According to MACE-MPA-0+D3(BJ) (machine-learned potential), GeTeO4 (Cmmm, no. 65) (remark: without LO-TO splitting) has a highest-frequency Γ mode without LO–TO splitting of 634 1/cm.
At the EAM (force field) level, NiCoAl2 (R3m, no. 160) (remark: doubtful: it relaxed to a cell whose proportions differ from the given one's by over 8%; without LO-TO splitting) shows a highest-frequency Γ mode without LO–TO splitting of 313 1/cm.
According to DFT-PBEsol, ordered Ta0.5Nb0.5Sb (Imm2, no. 44) (remark: without LO-TO splitting) has a highest-frequency Γ mode without LO–TO splitting of 238 1/cm.
According to DFT-PBE, wurtzite zinc monoselenide (remark: without LO-TO splitting) has a highest-frequency Γ mode without LO–TO splitting of 203 1/cm. Experimentally, ZnSe (zincblende, F-43m) has a highest zone-centre phonon of 207 cm⁻¹ (Raman scattering).